Simulation summary

AuCuGa<sub>2</sub>O<sub>4</sub> (gold copper gallium oxide) (#187) by HSEsol => calculated bandgap 1.5 eV
IrO2 (P42/mnm), +1% biaxial strain in the (110) plane by LDA => density of states within about 0.2 eV of the Fermi energy 0.506 states/eV per atom
B2NP (P-4m2) by MACE-MPA-0 (machine-learned potential) (remark: doubtful: it relaxed to a cell whose proportions differ from the given one's by over 8%) => volume 9 Å3/atom
TiNbAlC (P63mc) by r²SCAN => formation enthalpy -0.8 eV/atom
3R-GaSe, +1.5% biaxial strain in the (0001) plane, other dimensions held by MACE-MPA-0+D3(BJ) (machine-learned potential) => strain energy 3.853 meV/atom, half-trace of the in-plane stress tensor (compression negative) 1.608 GPa
Ca<sub>3</sub>ZnS<sub>4</sub> (calcium zinc sulfide) (#221) by GGA-PBEsol => polycrystalline longitudinal sound velocity 6.183 km s⁻¹, isotropic aggregate V<sub>S</sub> 3.588 km s⁻¹, Debye temperature from elastic wave velocities 429.6 K
InGaSb<sub>2</sub> (indium gallium antimonide) (#156), +4.5% shear strain between [11-20] and [1-100] by HSE (remark: doubtful: the step to a band edge, which was taken from another method's bands, may not hold here) => calculated bandgap 0.0 eV; vs lab value: unstrained Ga0.5In0.5Sb (alloy, F-43m): band gap 0.34 eV
SiO<sub>2</sub> (#63), -0.5% biaxial strain in the (100) plane by r²SCAN => maximum distance from O to its first-shell neighbors 1.614 angstrom, relative change in the (100) interplanar spacing 1.411 %
α-Zr (#194) by GGA-PBE => volume 23 Å3/atom; vs lab value: volume 23.28 Å³/atom (diffraction)
ScGaZnO<sub>4</sub> (scandium gallium zinc oxide) (#160) by GGA-PBEsol => formation enthalpy -2.4 eV/atom
cubic perovskite KMgH<sub>3</sub>, -0.75% biaxial strain in the (001) plane by GGA-PBEsol => calculated bandgap 2.4 eV
Si<sub>6</sub>Ge<sub>5</sub>Sn (#156), +2% uniaxial strain along [0001] by GGA-PBEsol => volume 23 Å3/atom